DFT-PBEsol gives thortveitite-type indium pyrosilicate an atomic volume of 12.1 Å³ per atom. Measurements on it find a volume of 11.89 Å³/atom (300 K, diffraction). PET-MAD-S 1.6 (machine-learned potential) gives orthorhombic Ti₃NbMo₅ in Imm2, orthorhombic a Hill-averaged shear modulus G_H of 47.62 GPa, a VRH-averaged elastic modulus E of 129.2 GPa, a Γ-point frequency of the computational cell's topmost phonon branch of 261.9 1/cm, a Nb₄Mo₅–Ti₄Mo₅ mixing energy (I4/mmm endmembers as reference) of -7.228 meV per atom, a VRH Poisson's ratio of 0.357 and a v_L (polycrystal) of 5.126 km/s. evGW0@PBEsol gives monoclinic ordered In₀.₆Al₀.₄P in Cm, monoclinic a calculated maximum bandgap in the neighbourhood of the Fermi energy of 1.964 eV and a calculated energy gap between occupied and unoccupied states of 1.964 eV. As measured, In0.6Al0.4P (alloy, P63mc) has a band gap of 2.23 eV (nanostructure, 300 K, photoluminescence). rev-vdW-DF2 predicts that the (112̄0) facet of hexagonal Nb₂CSi in P6₃/mmc, hexagonal (t_film = 8.0 Å) (remark: doubtful: it includes the strain energy of another functional's geometry) has a surface energy per unit area of 2.75 J/m2. DFT-r2SCAN predicts that the (0 0 1) facet of orthorhombic CaAgGe₂ in Pnma, orthorhombic (t_film = 11.1 Å) has a nearest-neighbor distance averaged over all atoms of 2.700 Å, a distance between the top and bottom atomic planes of the slab of 8.886 Å and a shortest interatomic distance of 2.548 Å. DFT-HSE06 predicts that the (1 0 0) facet of tetragonal MnPd₂Ga in I4/mmm, tetragonal (t_film = 5.9 Å) has a density of states N(E) averaged over approximately E_F ± 0.2 eV of 0.386 states/eV per atom, a spin polarisation of the electronic states near the Fermi level of -10.82 % and a maximum local spin moment of 4.614 μ_B. PET-OMat-S (machine-learned potential) gives the (1 0 0) facet of monoclinic TaMo₂Si₆ in C2/m, monoclinic (t_film = 11.8 Å) a surface energy per unit area of 2.38 J/m2. DFT-HSE06 gives platinum on a lattice site (PtSn) in α-elemental tin (site fraction 1/32) (remark: doubtful: it includes the strain energy of another functional's geometry) a substitutional energy of 0.66 eV. PBEsol+DMFT gives monoclinic Y₂CrMoCSi₂ in Cm, monoclinic a largest local d moment surviving at long times in the paramagnet of 0.286 μ_B, a largest equal-time local magnetic moment of any d shell of 1.970 μ_B and a mass enhancement m*/m of 1.188. DFT-HSE06 predicts that a neutral zinc-site vacancy (VZn) (site 3 of 4) in trigonal Mg₃ScZn₈ in P3m1, trigonal (36 atoms/cell) has a density of states N(E) averaged over approximately E_F ± 0.4 eV of 0.295 states/eV per atom. DFT-r2SCAN gives LaAlPbGe in P3m1 a formation energy per atom of -0.41 eV/atom. HSE12s gives a thin film exposing the (101) face of Rh₅Zn (film thickness ~10 Å, {331}-oriented with respect to the parent cubic axes, Ir in place of the outermost Rh) a calculated energy gap of 0.00 eV. HSE06+D3 predicts that orthorhombic HgNO₃I in Pnma, orthorhombic has an a-axis lattice constant of 7.527 Å, a unit-cell parameter b of 5.416 Å, a unit-cell edge length c of 12.37 Å, a ρ of 5.130 g/cm^3, a nearest-neighbor distance averaged over all atoms of 1.713 Å and an average layer-to-layer distance of 6.185 Å. DFT-HSE06 gives the (1 0 0) facet of tetragonal V₂WSi₂ in P4/mbm, tetragonal (t_film = 12.9 Å) (remark: doubtful: it includes the strain energy of another functional's geometry) a surface energy per unit area of 2.58 J/m2. HSE06+D3 predicts that a nanosheet of monoclinic ZrTeS₄ in P2/m, monoclinic (2-layer) has a nearest-neighbor distance averaged over all atoms of 2.574 Å, a vertical distance between the top and bottom atoms of 8.962 Å and an average layer-to-layer distance of 6.037 Å. DFT-HSE06 gives a neutral Au vacancy (10-fold site) in Rb7Au5O2 in Immm (28-atom cell) (remark: doubtful: a label or description may not fit the structure that was computed) a calculated energy gap between occupied and unoccupied states of 0.000 eV.